DFT results

NiCo4WSi9 (No. 160), -3.6% uniaxial strain along [1-100] | PBEsol | mean atomic volume: 13 Å³/atom
SnSrO3 (No. 74) | WC | mean atomic volume: 14 Å³/atom; vs experimental value: SnSrO3 (Pnma): volume 13.13 Å³/atom (diffraction)